Na2O (Fm-3m), under uniaxial strain of -2.4% in the [111] direction by PET-OMat-S+D3(BJ) (machine-learned potential) → V/N 13.6 Å³ per atom; vs measured: unstrained Na2O (Fm-3m): volume 14.25 Å³/atom (diffraction)
PdAu3In (P3m1) by PET-OMat-S (machine-learned potential) → C11 109.0 GPa, C12 90.92 GPa, C13 85.19 GPa, C33 146.8 GPa, C44 -0.95 GPa
TaP (P63/mmc), P = 7.5 GPa by PBEsol (remark: without LO-TO splitting) → maximum zone-center phonon frequency (no LO-TO splitting) 452 1/cm; vs measured: TaP (non-centrosymmetric body-centred tetragonal (NbAs type), I41md) at ambient pressure: highest zone-centre phonon 410.9 cm⁻¹ (single crystal, 300 K, polarized micro-Raman)
LiInO2 (I41/amd), +3.6% equibiaxial strain in (100) by PBEsol → energy difference ΔE with respect to the unstrained lattice 10.86 meV per atom, mean biaxial stress (tension positive) 4.665 GPa